Simulation summary

HSE06@PBE run on Cd3SeTe2 in P63mc, neutral Se vacancy, 36-atom cell finished: computed widest gap in the density of states around EF = 1.123 eV, computed E_gap (HOMO-LUMO) = 1.123 eV
RPBE run on rhombohedral InPb in R3̄m, (112̄0)-oriented surface, 10.5 Å thin film finished: near-Fermi-level density of states (DOS, window half-width ≈ 0.2 eV) = 0.498 states/eV per atom
rev-vdW-DF2 run on W3MoSe6Te2 in P-6m2, neutral Mo-on-Te antisite, 36-atom cell (remark: doubtful: the moment doesn't fit the electron count, so bands are partly filled on this k-mesh) finished: computed E_gap (HOMO-LUMO) = 0.000 eV
DFT (PBEsol) run on In2NP in Pmn21, (100) surface, 7.6 Å film finished: valence band maximum below the vacuum level = 5.28 eV
mBJ run on rutile magnesium fluoride finished: computed energy gap = 10.86 eV; vs experiment: band gap = 12.4 eV (reflectance)
DFT (PBEsol) run on trigonal Al₂Ni in P3̄m1, (112̄0)-oriented surface, 8.3 Å thin film finished: γ_surf = 1.58 J m⁻²
DFT-LDA run on hexagonal YSc in P6̄m2, (112̄0)-oriented surface, 10.3 Å thin film finished: electron work function = 3.16 eV
optB88-vdW run on 3R-molybdenum(IV) sulfide in R3m, freestanding sheet, layer count 1 finished: computed energy gap = 1.63 eV
r2SCAN+D3(BJ) run on orthorhombic GaAl₂Sb₂As in Imm2, (100)-oriented surface, 4.3 Å thin film (remark: doubtful: it includes the strain energy of another functional's geometry) finished: γ_surf = 0.63 J m⁻²
RPBE run on SrPbZrTiO6 in Pmm2 (remark: doubtful: it includes the strain energy of another functional's geometry) finished: formation enthalpy = -2.61 eV/atom
MACE-MPA-0 (machine-learned potential) run on orthorhombic V₂TaNbS₈ in Immm finished: mean atomic volume = 19.0 A^3/atom
revTPSS run on rhombohedral Ti₅C₂N₃ in R3̄m, neutral Ti vacancy (V_Ti) (site 2 of 3), calculated in a cell of 40 atoms finished: near-Fermi-level density of states (DOS, window half-width ≈ 0.4 eV) = 0.262 states/eV per atom